DFT results

crystal, space group, case, method, remark, mean electron effective mass [electron masses], expt.
trigonal ordered SnTe0.25S1.75, P3m1, "(0001) biaxial strain, ε = +1.5%", HSE06+D3(BJ), -, 0.44, -
monoclinic C2H4N2Te2, P2_1/c, lattice parameters set to C2H4N2Se2 values, DFT (r2SCAN), -, 0.88, -
monoclinic ordered Zr0.25Ti0.75O2, Pm, "ε_[010] = -2.4%, uniaxial", DFT (r2SCAN), doubtful, 4.67, -
monoclinic Cs2UO2Cl4, C2/m, "(001) biaxial strain, ε = +0.75%", hybrid DFT (HSE06), doubtful, 7.74, -
K2NiF4-type Ca2SiO4, I4/mmm, -, DFT (r2SCAN), -, 0.62, -
NiAs-type MgTe, P63/mmc, -, TASK, -, 0.32, -
trigonal Cd2Mg4S5Se, P3m1, -, DFT-PBEsol, -, 0.21, -
tetragonal Bi2O2Se, I4/mmm, -, DFT (r2SCAN), -, 0.18, "electron mass = 0.13 m_e (in the basal plane, Shubnikov-de Haas oscillations)"